{"formula": "KInTe2O6", "sg": "Pnma", "xc": "PBE0", "average volume per atom [A^3/atom]": 17, "expt.": "volume = 16.01 Å³/atom (298 K, diffraction)"}
{"formula": "Bi2Rb", "sg": "Fd-3m", "xc": "optB86b-vdW", "average volume per atom [A^3/atom]": 36}
{"formula": "Ta2NiBa3O9", "sg": "P-3m1", "xc": "RPBE", "average volume per atom [A^3/atom]": 14, "expt.": "volume = 13.53 Å³/atom (diffraction)"}
{"formula": "ZrCl3", "sg": "P63/mcm", "xc": "HSE06", "average volume per atom [A^3/atom]": 34, "expt.": "ZrCl3 (C2/m): volume = 40.84 Å³/atom (diffraction)"}
{"formula": "B1 YbTe", "xc": "B3LYP", "average volume per atom [A^3/atom]": 34, "expt.": "volume = 32.25 Å³/atom (diffraction)"}
{"formula": "TiBr4", "sg": "Pa-3", "xc": "HSEsol", "average volume per atom [A^3/atom]": 38, "expt.": "volume = 35.67 Å³/atom (diffraction)"}
{"formula": "defect chalcopyrite Ga2ZnSe4", "sg": "I-4", "xc": "PBEsol", "average volume per atom [A^3/atom]": 24}
{"formula": "tetragonal WSi2", "sg": "I4/mmm", "xc": "HSE06", "average volume per atom [A^3/atom]": 13, "expt.": "volume = 13.48 Å³/atom (diffraction)"}
{"formula": "chalcopyrite ZnSiP2", "sg": "I-42d", "xc": "vdW-DF-cx", "average volume per atom [A^3/atom]": 19}
{"formula": "In2Ag2GeSe6", "sg": "Cc", "xc": "r2SCAN", "average volume per atom [A^3/atom]": 27, "expt.": "volume = 25.76 Å³/atom (diffraction)"}
{"formula": "CsCl-type PdLu", "sg": "Pm-3m", "xc": "OFR2", "average volume per atom [A^3/atom]": 20, "expt.": "volume = 19.91 Å³/atom (diffraction)"}
{"formula": "cubic perovskite ZrBaO3", "xc": "rev-vdW-DF2", "average volume per atom [A^3/atom]": 15, "expt.": "volume = 14.73 Å³/atom (diffraction)"}
{"formula": "Ag2NbS8P2", "sg": "Pnma", "xc": "rVV10", "average volume per atom [A^3/atom]": 22, "expt.": "volume = 20.92 Å³/atom (diffraction)"}
{"formula": "AlH3", "sg": "R-3c", "xc": "B3LYP", "average volume per atom [A^3/atom]": 9, "expt.": "AlH3 (Pnnm): volume = 9.52 Å³/atom (293 K, diffraction)"}
{"formula": "antifluorite Na2O", "xc": "SCAN", "average volume per atom [A^3/atom]": 14, "expt.": "volume = 14.25 Å³/atom (diffraction)"}
{"formula": "KB3O5", "sg": "P21/c", "xc": "HSE06+D3", "average volume per atom [A^3/atom]": 12}
{"formula": "rock-salt CrN", "xc": "rev-vdW-DF2", "average volume per atom [A^3/atom]": 9, "expt.": "volume = 8.92 Å³/atom (diffraction)"}
{"formula": "KAl3(SO4)2(OH)6", "sg": "R-3m", "xc": "PBEsol", "average volume per atom [A^3/atom]": 9, "expt.": "volume = 9.42 Å³/atom (diffraction)"}
{"formula": "zinc-blende GaAs", "sg": "F-43m", "xc": "HSE06+D3", "average volume per atom [A^3/atom]": 22, "expt.": "volume = 22.59 Å³/atom (diffraction)"}
{"formula": "ZnLi2Ge", "sg": "F-43m", "xc": "r2SCAN+rVV10", "average volume per atom [A^3/atom]": 14, "expt.": "volume = 14.28 Å³/atom (diffraction)"}
{"formula": "AgVO8I2", "sg": "Pccn", "xc": "r2SCAN", "average volume per atom [A^3/atom]": 14}
{"formula": "monoclinic ZrO2", "sg": "P21/c", "xc": "vdW-DF3-opt2", "average volume per atom [A^3/atom]": 12, "expt.": "volume = 11.74 Å³/atom (diffraction)"}
{"formula": "Ag2Y", "sg": "I4/mmm", "xc": "HSE06", "average volume per atom [A^3/atom]": 22}
{"formula": "SrCrO4", "sg": "P21/c", "xc": "r2SCAN", "average volume per atom [A^3/atom]": 14, "expt.": "volume = 14.26 Å³/atom (diffraction)"}